Simulation summary

| crystal | space group | case | theory | remark | result | experimental value |
|---|---|---|---|---|---|---|
| ordered Ta<sub>0.5</sub>Nb<sub>0.5</sub>N | P-62m | (10-10) surface plane, film thickness 14.6 Å | r2SCAN+SOC | - | density of states within about 0.2 eV of the Fermi level 0.296 states/eV per atom | - |
| CsAuSe<sub>3</sub> | C2/c | (110) surface plane, film thickness 11.0 Å | DFT-HSE06 | - | calculated band gap 2.3 eV | - |
| MgScInS4 | Imma | As substituting for S (next to 1 In, 2 Mg and 1 Sc), 1 in 16 | r2SCAN+D3(BJ) | - | substitution energy 3.1 eV | - |
| Cd2Ge2PBiAs2 | C2 | - | AM05 | doubtful: it includes the strain energy of another functional's geometry | energy of formation 0.0 eV/atom | - |
| ThIr<sub>2</sub>Ge<sub>2</sub> | Cmme | substitutional tin impurity at the germanium site (5-fold site), substitution level 1/12 | r2SCAN+rVV10 | - | substitution energy 0.9 eV | - |
| Au<sub>2</sub>Zn<sub>3</sub>Sn<sub>2</sub> | P6<sub>3</sub>/mmc | substitutional gallium impurity at the gold site (11-fold site), substitution level 1/12 | DFT-PBEsol | - | density of states within about 0.4 eV of the Fermi level 0.327 states/eV per atom | - |
| L12 CoPt<sub>3</sub> | - | substitutional hafnium impurity at the platinum site, substitution level 1/24 | r2SCAN+rVV10 | doubtful | net spin moment of the cell 22.48 μB | - |
| TaNb<sub>2</sub>Co<sub>9</sub> | - | (0001) slab, thickness: approx. 12 Å, indexing: ordered cell, substitution: Pt for outermost Co | SCAN+rVV10 | - | net moment 0.3 μB/atom | - |
| Ge8SSe2Te5 | Pm | Sb substituting for Ge (site 8 of 8), 1 in 16 | DFT-r2SCAN | - | calculated widest gap near the Fermi level 0.467 eV; calculated gap between filled and empty levels 0.000 eV | - |
| LiFeSn<sub>2</sub>O<sub>6</sub> | C2/c | (001) surface plane, film thickness 11.0 Å | DFT-HSE06 | not the ground state; doubtful: the result may have an error that comes from the set-up or the analysis | largest spin moment on one atom 4.117 μB | - |
| RuNi2Cu2Al5 | Amm2 | - | DFT-PBEsol | - | bulk modulus 166 GPa | - |
| thorium disilicide | P6/mmm | (10-11) surface plane, film thickness 10.7 Å | GAM | - | surface energy 1.1 J/m2 | - |
| MnCoGe | P31m | neutral germanium vacancy (next to 6 Co and 3 Mn), vs. pure elements, 27 atoms/cell | DFT-r2SCAN | doubtful: it relaxed to a cell whose proportions differ from the given one's by over 8% | defect formation energy 1.7 eV | - |
| Sc<sub>2</sub>FePt | Fm-3m | neutral platinum-on-iron antisite, supercell size: 32 atoms | DFT-r2SCAN | doubtful: the cells may be in different spin or electronic states, so their differences needn't come from the stated change | density of states within about 0.4 eV of the Fermi level 0.722 states/eV per atom; net spin moment of the cell 3.944 μB | - |
| ordered W<sub>0.625</sub>Mo<sub>0.375</sub> | R32 | (10-10) surface plane, film thickness 4.1 Å | optB88-vdW | - | work function 4.0 eV | - |
| Cd<sub>3</sub>SSe<sub>2</sub> | P6<sub>3</sub>mc | neutral interstitial cadmium, vs. pure elements, 48 atoms/cell | SevenNet-l3i5 (machine-learned potential) | - | defect formation energy 1.1 eV | - |
| LaAl<sub>2</sub>Ge<sub>2</sub> | P-3m1 | - | DFT-r2SCAN | - | lattice constant a 4.271 Å; lattice constant c 7.081 Å | a = 4.297, c = 7.013 Å (powder, X-ray diffraction) |
| Ti2NbSn | Cmcm | (001) surface, 4.7 Å film | MS-B86bl | doubtful: it includes the strain energy of another functional's geometry | surface energy 1.7 J/m2 | - |
| ordered UO<sub>2</sub>Br<sub>0.75</sub>Cl<sub>0.25</sub> | - | 2D sheet | DFT-PBEsol | - | largest spin moment on one atom 0.855 μB; energy of mixing from UO2Br and UO2Cl as such sheets 0.098 meV/atom | - |
| ordered Mg<sub>0.5</sub>Zn<sub>0.5</sub>S | P-4m2 | substitutional copper impurity at the magnesium site, substitution level 1/8 | r2SCAN+D3(BJ)-ATM | - | substitution energy 3.4 eV | - |
| orthorhombic lanthanum tantalate | - | substitutional palladium impurity at the tantalum site, Pd doping level: 25% | WC | doubtful: the cells may be in different spin or electronic states, so their differences needn't come from the stated change | largest spin moment on one atom 0.595 μB | - |
| CoNiGe4 | Fmmm | Si substituting for Ge, 1 in 16 | DFT (LDA) | doubtful: it includes the strain energy of another functional's geometry | substitution energy -0.3 eV | - |
| VAlO<sub>3</sub> | P2<sub>1</sub>/m | (100) surface plane, film thickness 14.7 Å | vdW-DF2 | not the ground state | largest spin moment on one atom 1.867 μB | - |
| ordered Cd<sub>0.75</sub>Hg<sub>0.25</sub>S<sub>0.5</sub>Se<sub>0.5</sub> | R3m | (11-20) surface plane, film thickness 6.3 Å | DFT-PBEsol | - | ionization energy 5.7 eV | - |
| Pd<sub>2</sub>NiAu<sub>3</sub>Sn<sub>6</sub> | C2/m | (110) surface plane, film thickness 8.1 Å | DFT-r2SCAN | - | mean distance to the nearest neighbour 2.655 Å; distance between the film's outermost nuclei 7.123 Å; shortest distance between two atoms 2.581 Å | - |
| W<sub>2</sub>FeB<sub>2</sub> | P4/mbm | substitutional nickel impurity at the iron site, substitution level 1/6 | optB88-vdW | - | density of states within about 0.4 eV of the Fermi level 0.516 states/eV per atom; spin polarisation near the Fermi level -27.33 %; net spin moment of the cell 8.227 μB; largest spin moment on one atom 1.561 μB | - |
| Sc<sub>4</sub>AsP<sub>2</sub>S | Cmmm | - | DFT-HSE06 | doubtful: it includes the strain energy of another functional's geometry | energy of mixing from Sc4As3S and Sc4P3S in the Cmmm structure 8.993 meV/atom | - |
| B2 NiAl | Pm-3m | Hf substituting for Ni, 1 in 16 | r2SCAN-L | doubtful: it includes the strain energy of another functional's geometry | substitution energy 2.9 eV | - |
| BaSiN<sub>2</sub> | I-42d | - | DFT-PBEsol | - | calculated band gap 2.2 eV | BaSiN2 (Cmce): band gap = 4.1 eV (powder, diffuse reflectance) |
| MgAu2ZnAl | P3m1 | (11-20) surface, 4.4 Å film | DFT-PBEsol | - | calculated band gap 0.0 eV | - |
| Hf4ZrSe10 | C2/m | sheet, 1 layer | MS2 | doubtful: it includes the strain energy of another functional's geometry | energy of formation -1.4 eV/atom | - |
| RuNi2Ga3 | P4/mmm | - | DFT-r2SCAN | - | lattice constant a 3.001 Å; lattice constant c 8.338 Å | - |